Calculated properties

compound; space group; experimental value; functional; result
NiSO4; Cmcm; formation enthalpy -872.9 kJ/mol, or -1.508 eV/atom (298.15 K); r2SCAN+D3; heat of formation -1.43 eV atom⁻¹
Ba; Im-3m; bulk modulus 10.3 GPa (300 K); HSEsol; B0 9 GPa
ScMn2 Laves phase; -; -; revTPSS; heat of formation -0.12 eV atom⁻¹
CeNiC2; Amm2; a = 3.875, b = 4.548, c = 6.16 Å (orthorhombic CeNiC2-type, 300 K, Amm2 setting, powder XRD, on the paper's own axes); r2SCAN+rVV10; "a 3.846 Å; length of lattice vector b 4.496 Å; length of lattice vector c 6.029 Å"